DFT results

At the revPBE level, NiAg (space group Cmmm, #65) shows an average Fermi velocity of 3.244 10⁵ m/s and a maximum site-projected spin moment of 0.293 Bohr magnetons. At the MACE-MPA-0 (machine-learned potential) level, ScPbSe2I (space group I-4m2, #119) shows a shear modulus (VRH average) of 12.87 GPa, an isotropic Young's modulus in the Voigt–Reuss–Hill (VRH) scheme of 34.55 GPa, an elastic constant C11 of 49.65 GPa, an elastic constant C12 of 34.00 GPa, an elastic constant C13 of 24.04 GPa and an elastic constant C33 of 64.54 GPa. According to HSE06@PBE, Cd2ZnTe3 (space group P3m1, #156) ((0001) plane strained biaxially by -2.4%) has a calculated minimum vertical band gap of 1.269 eV. According to MACE-MPA-0 (machine-learned potential), indium monosulfide (InS) (space group Pnnm, #58) ((100) plane strained biaxially by +3.6%) (remark: doubtful: it relaxed to a cell whose proportions differ from the given one's by over 8%) has a volume of 25.3 Å3/atom. In the lab, unstrained InS (Pnnm) shows a volume of 23.29 Å³/atom (diffraction). At the AM05 level, CdZnTe2 (space group P-4m2, #115) (remark: without LO-TO splitting) shows a maximum zone-center phonon frequency (no LO-TO splitting) of 176 cm⁻¹. At the Stillinger-Weber (force field) level, CdZn4S5 (space group R3m, #160) shows an elastic constant C44 of 25.04 GPa. At the revTPSS level, PdPtSbCd (space group P3m1, #156) shows a density of states within about 0.2 eV of the Fermi energy of 0.447 states/eV per atom and an average Fermi velocity of 8.115 10⁵ m/s. At the PET-OMAD-S (machine-learned potential) level, YSc6InN8 (space group Cmmm, #65) ((001) plane strained biaxially by +4.5%) shows an E_strained − E_unstrained of 58.99 meV/atom and a mean biaxial stress (tension positive) of 16.63 GPa. According to r2SCAN meta-GGA, monoclinic ruthenium tetraphosphide has a calculated band-gap energy of 0.99 eV. As measured, it has a band gap of 0.38 eV (r, CdP4 type, powder, 300 to 500 K, thermal gap, twice the resistivity activation energy, resistivity vs temperature). According to DFT (PBEsol), TaCoAl10 (space group R-3, #148) has a volume of 15.2 Å3/atom. According to DFT (PBEsol), rock salt yttrium arsenide has a density of states within about 0.2 eV of the Fermi energy of 0.117 states/eV per atom, a shear modulus (VRH average) of 54.34 GPa, an isotropic Young's modulus in the Voigt–Reuss–Hill (VRH) scheme of 133.8 GPa, an elastic constant C11 of 200.3 GPa, an elastic constant C12 of 24.02 GPa and an elastic constant C44 of 38.90 GPa. At the r2SCAN meta-GGA level, Ag3In3Bi2 (space group Pm, #6) shows a density of states within about 0.2 eV of the Fermi energy of 0.368 states/eV per atom. At the DFT-LDA level, Nb2SSe2Te (space group P3m1) (P3m1 order with 19% unlike pairs) (remark: doubtful: it includes the strain energy of another functional's geometry) shows a relative energy vs. the P3m1 ordering with 8% heteroatomic pairs of 0.662 meV/atom. According to DFT (PBE), tantalum pentoxide (Ta2O5) (space group Cmmm, #65) (uniaxially strained by +3% along [001]) (remark: doubtful) has an E_strained − E_unstrained of 24.25 meV/atom. According to SevenNet-l3i5 (machine-learned potential), WMnB8 (space group P2/m) has a K0 of 244 GPa. At the PBE+D3(BJ) level, CuSnO2 (space group P4mm, #99) shows a ⟨dNN⟩ of 2.028 Å, an a-axis lattice constant of 3.836 Å and a mean distance between the copper site and the 4 closest atoms of 1.950 Å. According to PET-MAD-S 1.6 (machine-learned potential), K2ZnF2Cl2 (space group I4/mmm) (remark: without LO-TO splitting) has a maximum zone-center phonon frequency (no LO-TO splitting) of 487 cm⁻¹. According to MACE-MPA-0 (machine-learned potential), VCo3 (space group I4/mmm, #139) has a volume of 11.1 Å3/atom. When VCo3 (P6/mmm) is measured, the volume is 11.21 Å³/atom (diffraction). At the r2SCAN meta-GGA level, NbMoO4 (space group C2/m, #12) ((010) plane strained biaxially by +2.4%) shows a longest Nb bond length in the first coordination shell of 2.073 Å and an ε⊥ (normal to the (010) plane) of -0.456 %. At the GW (G₀W₀@PBE) level, Ti2N2O (space group Cmc21, #36) (uniaxially strained by -1.5% along [100]) shows a calculated band-gap energy of 3.41 eV. At the SevenNet-0 (machine-learned potential) level, BaScBO3F2 (space group P-62c, #190) shows a K0 of 55 GPa. At the PET-OMat-S (machine-learned potential) level, CuCoAl2 (space group P4/mmm, #123) shows an enthalpy of formation of -0.41 eV atom⁻¹. At the WC level, Mn2CoNi (space group Pmmm, #47) ((100) plane strained biaxially by +0.75%) shows a total magnetic moment per atom of 0.14 μ_B/atom. At the DFT (PBE) level, SbTaN2O (space group Fmmm) shows an electron effective mass m* of 0.22 mₑ.